DFT results

According to PBE, the neodymium iron oxide Nd2FeO4 [I4/mmm] has a calculated energy band gap of 0.00 eV.

At the r2SCAN level, ScTlS2 [P63/mmc] (+3.6% shear strain between [0001] and [1-100]) shows an orientationally averaged effective hole mass (harmonic average) of 0.349 mₑ, a strain energy per atom of 2.490 meV atom⁻¹ and a τ of 0.941 GPa.

At the HSE06@PBE level, La2Se2HI [Pmm2] shows a calculated energy band gap of 0.94 eV.

According to PBEsol, ordered PbS0.5Se0.5 [P4/nmm] has a calculated energy band gap of 0.15 eV. When PbS0.5Se0.5 (alloy, Fm-3m) is measured, the band gap is 0.33 eV (300 K).